DFT results

PET-OMAD-S (machine-learned potential) run on Ba2MgSe2Cl2 in I4/mmm finished: elastic constant C44 = 8.73 GPa, Voigt-Reuss-Hill Poisson ratio ν_VRH = 0.314, longitudinal sound speed in the polycrystalline material = 3.672 km s⁻¹, transverse wave speed c_T in a polycrystalline solid = 1.911 km s⁻¹, elastic Debye temperature θ_D = 205.6 K
mBEEF run on cesium sodium iron chloride double perovskite finished: magnetic moment = 0.5 μ_B/atom
r2SCAN run on MgRhAgGa intermetallic in F-43m finished: mass density = 8.308 g/cm³, mean nearest-neighbour (NN) spacing = 2.705 Å, a-axis length = 6.246 Å, Ag-site bond length averaged over the 8 nearest neighbours = 2.705 Å
SOGGA run on Al4NAs3 in Pmm2, on the lattice of Ga4NAs3 finished: D(E) averaged from about 0.2 eV below to about 0.2 eV above E_F = 0.048 states/eV per atom
SevenNet-0 (machine-learned potential) run on Ti4PtAg in Cmmm (remark: without LO-TO splitting) finished: highest phonon wavenumber at q = 0 (without LO–TO splitting) = 248 cm-1
r2SCAN run on SnS (tin monosulfide) in I4/m finished: ε_s = 16 [experiment: SnS (orthorhombic, distorted NaCl, Pnma): static permittivity = 32]
PET-OMat-S (machine-learned potential) run on potassium manganese hydride (K2MnH5) in P4/mmm (remark: not the ground state) finished: formation enthalpy = -0.1 eV/atom
r2SCAN+SOC run on Ta4ZrRh intermetallic in P4/mmm finished: average volume per atom = 18 Å³ per atom
HSE06 run on beryllium cadmium zinc oxide (Be2CdZnO4) in P3m1 (remark: doubtful: it includes the strain energy of another functional's geometry) finished: formation enthalpy = -1.8 eV/atom
rVV10 run on tin lead oxide (SnPb5O8) in P-1 finished: Voigt–Reuss–Hill shear modulus = 18.61 GPa, isotropic Young's modulus in the Voigt–Reuss–Hill (VRH) scheme = 46.37 GPa, ω_max(Γ) of the simulation cell = 606.4 cm-1, mixing energy relative to Sn3O4 and Pb3O4 in the P21/c structure = -88.28 meV per atom, Voigt-Reuss-Hill Poisson ratio ν_VRH = 0.246
r2SCAN+D3(BJ)+SOC run on VPtS2Se2 in P3m1 finished: magnetic moment = 0.2 μ_B/atom
PBEsol+D3(BJ) run on AgAlSe2 in P-4m2, +1.5% biaxial strain in the (001) plane, other dimensions held finished: total energy per atom referenced to zero strain = 4.287 meV per atom, average in-plane normal stress (+ tensile, − compressive) = 1.945 GPa
r2SCAN run on Rb2CaSnO4 in P2/m finished: formation enthalpy = -2.1 eV/atom
r2SCAN run on Y3Ru2Au intermetallic in P4/mmm (remark: without LO-TO splitting) finished: highest phonon wavenumber at q = 0 (without LO–TO splitting) = 213 cm-1
PET-MAD-S 1.6 (machine-learned potential) run on tantalum niobium nitride (Ta2NbN3) in P63/mmc finished: K_0 = 281 GPa
r2SCAN+D3(BJ) run on TiPt2S2Se4 in P3m1, -1.5% biaxial strain in the (0001) plane finished: average volume per atom = 21 Å³ per atom
r2SCAN run on V2NiCu intermetallic in P4/mmm finished: a-axis length = 2.504 Å, c lattice constant = 7.614 Å, mass density = 7.794 g/cm³, mean nearest-neighbour (NN) spacing = 2.504 Å
vdW-DF2 run on kesterite CZTSe, +4.5% shear strain between [110] and [001] (remark: without LO-TO splitting) finished: highest phonon wavenumber at q = 0 (without LO–TO splitting) = 190 cm-1 [experiment: unstrained Cu2ZnSnSe4 (I-4): highest zone-centre phonon = 236 cm⁻¹ (powder, Raman)]
r2SCAN run on indium aluminum nitride (InAlN2) in P3m1, at 2 GPa finished: a-axis length = 3.295 Å, c lattice constant = 5.439 Å, mass density = 5.514 g/cm³, mean nearest-neighbour (NN) spacing = 1.944 Å, d_min(Al–first shell) = 1.853 Å, longest Al bond length in the first coordination shell = 1.978 Å
mTASK run on Gd2Si2O7 in C2/m finished: magnetic moment = 1.3 μ_B/atom
r2SCAN run on lanthanum yttrium scandium antimonide (La3YSc4Sb4) in I4mm, +3.6% shear strain between [001] and [100] finished: frequency of the lowest Γ-point optical mode (negative values denote imaginary frequencies) = 75.17 cm-1
HSE06 run on Li2ScBiTe4 in P2/m, on the lattice of Li2YBiTe4 finished: calculated lowest direct bandgap = 1.935 eV
PBEsol run on potassium gold arsenide (K2AuAs) in Cmcm (remark: doubtful) finished: directional harmonic mean hole mass ⟨1/m_h*⟩⁻¹ = 1.407 m_0
HSEsol run on TaFe2Rh intermetallic in I4/mmm (remark: doubtful: it relaxed to a cell whose proportions differ from the given one's by over 8%) finished: average volume per atom = 14 Å³ per atom